Simulation summary

M'-YTaO4 in P2/c, (010) surface, 10.8 Å film by PBE -> ionization potential 7.66 eV
TaCo2 in #227, Fe_{Co} center, 1 out of 16 by r²SCAN+rVV10 -> density of states within about 0.4 eV of the Fermi level 1.054 states/eV per atom, spin polarisation near the Fermi level -0.90 %, largest spin moment on one atom 2.232 μB
InGa4P5 in R3m by PBEsol -> mean electron mass 0.13 electron masses
NiAl, (110) film, about 8 Å thick by PBEsol -> density of states within about 0.2 eV of the Fermi level 0.524 states/eV per atom
VNbN2 (11-20) in #156, 4.7 Å thick film by PBE -> calculated band gap 0.00 eV
hexagonal close-packed yttrium by r²SCAN+rVV10 -> volume 33.1 Å³ per atom [experimental value: volume 33.79 Å³/atom (diffraction)]
NaCl-type chromium(II) telluride (001), 17.2 Å thick film by BLYP (remark: doubtful: it includes the strain energy of another functional's geometry) -> surface energy 0.11 J/m²
Hg6SeTe5 (010) in #8, 13.7 Å thick film by PET-OMAD-S (machine-learned potential) -> surface energy 0.15 J/m²
scandium sesquioxide (100) in #12, 5.6 Å thick film by HSE06 -> electron affinity 1.79 eV
BaMgGe in #129 by PBE -> density of states within about 0.2 eV of the Fermi level 0.120 states/eV per atom
orthorhombic germanium(II) sulfide, nanosheet, number of layers: 1 by revPBE -> ionization potential 4.91 eV [experimental value: GeS (orthorhombic layered, Pnma): ionisation energy 5.74 eV (XPS)]
SbTiNbO6 in #2, N_{O} center (site 4 of 6), with 4.17% nitrogen by r2SCAN -> calculated widest gap near the Fermi level 1.436 eV, calculated gap between filled and empty levels 1.436 eV
GeSi5N8 in I-4, Ga substituting for Si (site 2 of 2), 1 in 10 by PBE -> lattice constant a 6.562 Å, lattice constant c 6.674 Å, mean distance from the doped site to its 4 nearest neighbours 1.942 Å, change in volume per atom 2.177 %
K5Cl4I in #12, V_{Cl}^{0} center (site 1 of 2), simulation box of 30 atoms by r2SCAN (remark: doubtful) -> net spin moment of the cell 1 μB
BiSbSeTe2 in #6, nanosheet, 2L by HSE06@PBE -> calculated smallest direct gap 0.759 eV
SrCdF4 in #166 by PBEsol -> energy of formation -3.05 eV per atom